DFT results

Calculations on GaB2N2As in P3m1, No. 156 (fixed GaB2N2P cell) with GGA-PBEsol yield a density of states within about 0.2 eV of the Fermi level of 0.068 states/eV per atom.
With r2SCAN meta-GGA, we obtain for ordered In0.5Al0.5P0.5Sb0.5 in R3m, No. 160 (under biaxial strain of -2% in the (0001) plane) a lattice constant a of 4.191 Å, a lattice constant c of 21.05 Å, a density of 4.582 g/cm³, a mean distance to the nearest neighbour of 2.473 Å, a shortest distance from P to its first shell of neighbours of 2.356 Å and a longest distance from P to its first shell of neighbours of 2.567 Å.
With PET-OMat-S (machine-learned potential), we obtain for LuAP in P63/mmc, No. 194 a volume of 11.4 Å³/atom.
Calculations on ordered In0.25Ga0.75Se in P3m1, No. 156 (under biaxial strain of -1% in the (0001) plane) with r2SCAN meta-GGA yield a mean electron effective mass of 0.13 m_e.
With WC, we obtain for Ge2SSe in P21/m (remark: doubtful: it includes the strain energy of another functional's geometry) an energy relative to the Pmn21 order of -0.525 meV/atom.
Calculations on WPtSe4 in P2/m, No. 10 with rSCAN (remark: doubtful: it includes the strain energy of another functional's geometry) yield a formation energy of -0.25 eV/atom.
Calculations on a sheet of Mo2SeS3 with GGA-PBE (remark: doubtful) yield a hole mass (harmonic mean over directions) of 0.604 m_e.
With r2SCAN meta-GGA, we obtain for TlCu7O4 in P2/m, No. 10 (remark: doubtful) a hole mass (harmonic mean over directions) of 1.314 m_e.
With GGA-PBEsol, we obtain for FeNi2 in I4/mmm, No. 139 a formation energy of -0.04 eV/atom.
As measured, Ba2BiTaO6 (R-3) has a band gap of 3.2 eV (film, 40 nm, optical absorption). With GGA-PBE, we obtain for rhombohedral Ba2BiTaO6 (under biaxial strain of -3% in the (10-10) plane) a theoretical smallest direct gap of 2.125 eV.
Experimentally, Rb3NbO8 (I-42m) has a highest zone-centre phonon of 838 cm⁻¹ (powder, Raman). Calculations on Rb3NbO8 in I-42m with r2SCAN meta-GGA (remark: without LO-TO splitting) yield a highest zone-center phonon frequency of 911 cm-1.
Calculations on normal spinel magnesium orthostannate in Fd-3m, No. 227 with PBE0 yield a theoretical band gap of 4.24 eV.
Calculations on TiHf2NbSe8 in Cmm2, No. 35 with rSCAN (remark: doubtful: it includes the strain energy of another functional's geometry) yield a formation energy of -1.16 eV/atom.
Calculations on Fe3Co2Ni in P-3m1, No. 164 with WC yield a density of states within about 0.2 eV of the Fermi level of 1.223 states/eV per atom, a spin polarisation near the Fermi level of -76.24 % and a largest spin moment on one atom of 2.714 μB.
Calculations on Pb2SbVO6 in Amm2, No. 38 (under biaxial strain of +2.25% in the (100) plane) with GGA-PBE yield a lattice constant a of 7.590 Å, a lattice constant b of 6.377 Å, a density of 5.643 g/cm³, a mean distance to the nearest neighbour of 1.939 Å, a shortest distance from V to its first shell of neighbours of 1.701 Å and a longest distance from V to its first shell of neighbours of 1.767 Å.
With PET-OMAD-S (machine-learned potential), we obtain for ordered HgS0.625Se0.375 in P3m1, No. 156 (uniaxial [0001] strain of +1.6%) an energy relative to the unstrained cell of 1.333 meV/atom and a uniaxial stress, positive in tension of 1.005 GPa.